Calculated properties

[LDA] Cu2AgRu(11-20) surface (space group P3m1), 8.0 Å thick layer (remark: doubtful: it includes the strain energy of another functional's geometry): surface energy per unit area = 2.09 J m⁻²
[GGA-PBEsol] AgBa (space group Pnma): density of states N(E) averaged over approximately EF ± 0.2 eV = 0.694 states/eV per atom
[SG4] Zn2BaGeSi (space group I4mm), lanthanum replacing barium, 1-in-5 replacement: substitution energy E_sub = -0.32 eV
[PBEsol+DMFT] Rb2MnF5 (space group P4/mmm) (remark: not the ground state): largest local d moment surviving at long times in the paramagnet = 3.915 μB, maximum equal-time d-shell moment = 3.966 μB
[HISS] nickel orthovanadate (space group Cmce): calculated maximum bandgap in the neighbourhood of the Fermi energy = 4.518 eV, calculated energy of the lowest unoccupied state relative to the highest occupied state = 4.518 eV, max. atomic spin moment ms = 1.763 μB; vs experimental value: band gap 2.35 eV (Kagome staircase, commensurate antiferromagnetic state, single crystal, 1.6 K, optical absorption), ordered moment 2.28 μB (single crystal, for Ni, 0.1 K, single-crystal neutron diffraction)
[r²SCAN] IrPd3Ni4Si8 (space group Cm), neutral C interstitial, 32-atom cell, from the pure elements: formation energy E_f = 2.48 eV
[GGA-PBEsol] Sn3Cu8Sc (space group P3m1), neutral tin-on-copper antisite defect (site 2 of 4), 36-atom simulation cell: density of states N(E) averaged over approximately EF ± 0.4 eV = 0.369 states/eV per atom
[HSE06] TiRu6Si5 (space group C2/m), neutral Ru vacancy (next to 6 Ru, 7 Si and 1 Ti), 36-atom cell, from the pure elements (remark: doubtful: it includes the strain energy of another functional's geometry): formation energy E_f = 2.82 eV
[HSE06] LaTaO4 (space group Cmc21), (110) surface, 7.6 Å film: electron affinity χ = 1.27 eV
[optB88-vdW] c-hafnium(IV) nitride, rhodium replacing hafnium, 1-in-12 replacement (remark: doubtful: it includes the strain energy of another functional's geometry): substitution energy E_sub = 6.76 eV
[HSE06] HfCu2Tl2Se4(010) surface (space group C2/m), 3.8 Å thick layer: calculated band gap = 2.06 eV
[r²SCAN] In3Zn8Ca3 (space group C2/m), cadmium replacing indium (8-fold site), 1-in-6 replacement: length of lattice vector a = 13.99 Å, length of lattice vector b = 9.680 Å, length of lattice vector c = 4.392 Å, average distance from the dopant site to its 8 nearest neighbors = 2.898 Å, per-atom volume change ΔV/V0 = -0.404 %